| Formula | Space group | Case | Functional | Remark | Result | expt. |
|---|---|---|---|---|---|---|
| cubic SrCl₂ | - | - | evGW@r²SCAN | - | theoretical band gap E_g 8.21 eV | band gap = 7.5 eV (Cl K and L2) |
| Cd₅Hg₃S₈ | P3m1 | -3% (0001) biaxial strain, out-of-plane dimension fixed | HSE | - | lowest zone-centre optic mode frequency (negative when imaginary) 15.35 cm-1 | - |
| SrAu₂Al₃ | P6/mmm | - | LDA | - | average DOS within approximately ±0.2 eV of the Fermi level 0.349 states/eV per atom | - |
| Mo2SnN | R3m | - | HSE12s | - | theoretical band gap E_g 0.00 eV | - |
| Rb₃Bi₃Te₂SSe₃ | Cm | - | PET-OMat-S (machine-learned potential) | - | lowest zone-centre optic mode frequency (negative when imaginary) 33.65 cm-1 | - |
| CsRbMg2P2 | P4mm | - | r²SCAN | - | volume 28.1 Å³/atom | - |
| Sc₂InAlN₄ | R3̄m | - | GGA-PBEsol | - | volume 10.8 Å³/atom | - |
| tetragonal GeAs | - | - | r²SCAN | - | length of lattice vector a 3.698 angstrom; lattice parameter c 5.951 angstrom; calculated density 6.021 g cm⁻³; ⟨d_NN⟩ 2.486 angstrom; average distance d_avg from As to the 5 nearest atoms 2.625 angstrom | a = 3.715, c = 5.832 Å (tetragonal high-pressure phase (distorted NaCl), quenched, X-ray precession photographs), density = 6.1 g/cm³ (tetragonal high-pressure phase (distorted NaCl), quenched, X-ray density) |
| K₂AlF₆ | P3̄m1 | - | r²SCAN | - | elastic constant C33 48.42 GPa; elastic constant C44 15.98 GPa; Poisson's ratio (Hill) 0.312; longitudinal wave velocity of the polycrystalline aggregate 4.415 km/s; S-wave velocity of the polycrystalline material 2.310 km/s; θ_D from the mean sound velocity 322.2 K | - |
| Sr₆ZrSe₈ | Fm3̄m | - | PET-OMAD-S (machine-learned potential) | without LO-TO splitting | highest phonon wavenumber at q = 0 (without LO–TO splitting) 189 cm-1 | - |
| wurtzite InSb | P63mc | -0.75% uniaxial strain along [0001] | LDA | - | volume 33.6 Å³/atom | unstrained InSb (F-43m): volume = 34.12 Å³/atom (diffraction) |
| Mg₂Zn₃S₄Se | Imm2 | - | GGA-PBEsol | - | bulk modulus 67 GPa | - |
| cubic ReO₃ | - | +0.5% strain applied along the [111] axis | GGA-PBEsol | - | average DOS within approximately ±0.2 eV of the Fermi level 0.219 states/eV per atom; average electron speed at the Fermi level 8.714 10⁵ m/s; polarization-averaged intraband plasma energy 5.806 eV; ab-plane unscreened plasma frequency 5.787 eV; intraband plasma energy for polarisation parallel to the c axis 5.845 eV; ρ_0λ averaged over transport directions 13.03 10⁻¹⁶ Ω m² | ReO3 (Pm-3m): plasma energy = 5.5 eV (by Drude analysis of optical data, on a bulk sample); unstrained ReO3 (Pm-3m): plasma energy = 5.5 eV |
| TiNiGa | P-62m | - | GGA-PBEsol | - | formation energy from the elements -0.60 eV atom⁻¹ | - |
| Ti3ZnAl2 | Cmmm | - | HSE | - | volume 15.8 Å³/atom | - |
| Hf3Cu | P4/mmm | on the lattice of Hf3Pd | optPBE-vdW | - | lowest zone-centre optic mode frequency (negative when imaginary) 80.02 cm-1 | - |
| MgHgS₂ | R3m | under 2 GPa | r²SCAN | - | lowest zone-centre optic mode frequency (negative when imaginary) 41.48 cm-1; directionally averaged lattice thermal conductivity κ_L at 300 K 2.658 W/(m·K); lattice thermal conductivity perpendicular to the c axis at 300 K 3.501 W/(m·K); lattice thermal conductivity κ_L along c at 300 K 0.970 W/(m·K); orientation-averaged phonon thermal conductivity at 300 K for isotopically pure material 2.694 W/(m·K) | - |
| Na₂SnGeCl₆ | R3 | -0.5% strain applied along the [11̄00] axis | GGA-PBEsol | - | lowest zone-centre optic mode frequency (negative when imaginary) 46.75 cm-1; mean high-frequency relative permittivity 3.616; n_avg (long-wavelength limit, mean over directions) 1.902 | - |
| Ge₄Si₃C | Pm | - | r²SCAN | - | formation energy from the elements 0.30 eV atom⁻¹ | - |
| half-Heusler ErPtBi | - | (001)-plane biaxial strain: -1% | GGA-PBEsol | doubtful | average DOS within approximately ±0.2 eV of the Fermi level 2.746 states/eV per atom; ΔE vs. the undeformed cell 2.180 meV atom⁻¹ | - |
| Ba₂GaTaO₆ | Fm3̄m | - | GGA-PBEsol | - | formation energy from the elements -2.84 eV atom⁻¹ | - |
| Na₂YScSe₂S₂ | P2/m | - | LDA | - | reciprocal of the direction-averaged inverse hole effective mass 0.418 mₑ; energy relative to the composition-weighted average of Na₂YScSe₄ and Na₂YScS₄ in their P2/m forms 4.439 meV atom⁻¹ | - |
| SnZrCl₆ | R3̄ | - | LDA | - | formation energy from the elements -1.69 eV atom⁻¹ | - |
| NbRhSn | F4̄3m | -0.75% strain applied along the [111] axis | LDA | - | theoretical E_g (direct) 0.840 eV | - |
| BaSrMo₂O₈ | I4̄m2 | - | LDA+U | - | bulk modulus 70 GPa | - |
| Hf2PdCu | P4/mmm | - | WC | - | volume 17.1 Å³/atom | - |
| GaAl₃BAs₅ | R3m | (0001)-plane biaxial strain: -0.75% | HSE | - | out-of-plane strain ε_⊥ for the (0001) orientation 0.340 % | - |
| VAu4 | I4/mmm | +3% biaxial strain in the (001) plane | r²SCAN | - | out-of-plane strain ε_⊥ for the (001) orientation -4.473 % | - |
| HfZrVN2 | R3m | on the lattice of HfZrNbN2 | r²SCAN | - | average DOS within approximately ±0.2 eV of the Fermi level 0.506 states/eV per atom; polarization-averaged intraband plasma energy 4.060 eV; ab-plane unscreened plasma frequency 3.362 eV; intraband plasma energy for polarisation parallel to the c axis 5.182 eV; ρ_0λ averaged over transport directions 13.55 10⁻¹⁶ Ω m²; in-plane ρλ product 18.06 10⁻¹⁶ Ω m² | - |
| Sc₂RhNi | P4/mmm | - | r²SCAN-L | - | volume 16.2 Å³/atom | - |
| In₅AlP₄Sb₂ | P3m1 | - | GAM | - | elastic constant C44 24.31 GPa; Poisson's ratio (Hill) 0.258; Vickers hardness H_V from an empirical formula 4.086 GPa; longitudinal wave velocity of the polycrystalline aggregate 4.229 km/s; S-wave velocity of the polycrystalline material 2.417 km/s; θ_D from the mean sound velocity 260.4 K | - |
| CuCdAlS3 | Cm | +2% biaxial strain in the (001) plane, other dimensions held | HSE | - | theoretical band gap E_g 1.81 eV | - |